DFT results

* cubic ordered AlSb$_{0.25}$P$_{0.75}$ [P$\bar{4}$3m, #215]: DFT (PBE) calculated E$_g$ 0.57 eV
* trigonal Al$_6$CoNiRu [P$\bar{3}$m1, #164], biaxially strained by +2% in the (0001) plane: PET-OMat-S (machine-learned potential) cell volume per atom 16.0 Å3/atom
* gamma-N$_4$Si$_3$: DFT-LDA cell volume per atom 8.1 Å3/atom; vs lab value: N4Si3 (P63/m): volume = 10.39 Å³/atom (200 K, diffraction)
* TaNbSe5 [Cm], +3% uniaxial strain along [001]: DFT (PBE) cell volume per atom 32.8 Å3/atom
* Ba2ZrGeO6 [Fm-3m]: DFT (PBEsol) mass density 6.792 g/cc, avg. NN distance r$_{NN}$ 2.133 Å, cell parameter a 8.056 Å, mean Ge-site bond distance (CN = 6) 1.934 Å
* CaO$_2$Sn, nanosheet, strained +0.8% along both in-plane axes: DFT (PBE) strain energy E$_s$ 0.572 meV atom⁻¹, mean in-plane 2D stress (positive = tensile) 0.347 N/m
* rhombohedral Au$_2$FO$_3$ [R$\bar{3}$m, #166]: SevenNet-0 (machine-learned potential) lowest q = 0 optical phonon frequency ν$_{opt}$ (minus sign if imaginary) -147.6 cm⁻¹
* orthorhombic BaO$_6$SrZr$_2$ [Cmmm, #65]: SevenNet-l3i5+D3(BJ) (machine-learned potential) relative energy vs. the Pmm2 polymorph -5.87 meV atom⁻¹
* monoclinic NbS$_8$TiV$_2$ [Pm, #6]: PW91 (remark: doubtful) cell volume per atom 20.7 Å3/atom
* HfMo2N3 [P-3m1]: SevenNet-l3i5 (machine-learned potential) cell volume per atom 10.9 Å3/atom
* monoclinic ordered Si$_{0.5}$Ge$_{2.5}$N$_4$ [Pm, #6], uniaxial strain ε = -0.75% along [001]: DFT (PBEsol) cell volume per atom 12.0 Å3/atom
* orthorhombic As$_3$In$_6$PSb$_2$ [Pmm2, #25]: DFT (PBE) (remark: doubtful: it includes the strain energy of another functional's geometry) E$_{form}$ -0.16 eV atom⁻¹